| Compound | Symmetry | System | Functional | Remark | Result | experimental value |
|---|---|---|---|---|---|---|
| Heusler TiNi2In | - | - | MACE-MPA-0 (machine-learned potential) | - | formation enthalpy -0.34 eV per atom | formation enthalpy -114 kJ/mol (298 K, direct reaction calorimetry) |
| barium lanthanum gallium oxide BaLaGa2O6 | Fm-3m | - | PBEsol | without LO-TO splitting | highest phonon wavenumber at q = 0 (without LO–TO splitting) 714 1/cm | - |
| K3AlP2 | Ibam | +1.6% biaxial strain in the (001) plane | r²SCAN | - | volume 29.6 Å^3/atom | unstrained K3AlP2 (P-1): volume 29.67 Å³/atom (diffraction) |
| SrNiGaGe2 | I4mm | on the lattice of SrNiSnGe2 | PBEsol | - | phonon contribution to the basal-plane electrical resistivity at 300 K 26.03 uOhm cm; ρph(300 K) along c 18.88 uOhm cm; electron-phonon coupling parameter 0.327; electron mean free path (EMFP) at 300 K 9.428 nm | - |
| intermetallic Zr2VIn | P4/mmm | - | PET-OMat-S (machine-learned potential) | - | volume 20.5 Å^3/atom | - |
| magnesium vanadium oxide MgVO3 | Cmcm | - | SCAN+rVV10 | - | largest on-site spin moment 1.016 μB | - |
| lanthanum indium selenide LaInSe2 | P21/m | - | r²SCAN | - | low-frequency dielectric constant 29.3 | - |
| SiC | P63/mmc | - | HSE06 | doubtful: it includes the strain energy of another functional's geometry | total-energy difference E − E_P63mc 837.6 meV per atom | - |
| intermetallic RhPt3Zn4 | P4/mmm | - | GAM | - | volume 14.5 Å^3/atom | - |
| W2IrNi | Pmm2 | - | HSE12s | - | volume 13.9 Å^3/atom | - |
| intermetallic ZnZr3 | P-6m2 | - | HISS+SOC | without LO-TO splitting | highest phonon wavenumber at q = 0 (without LO–TO splitting) 190 1/cm | - |
| Al3PAsSb | Cm | under +2.25% shear between [010] and [001] | TPSSh | - | calculated lowest direct band-gap energy E_dir 1.459 eV | - |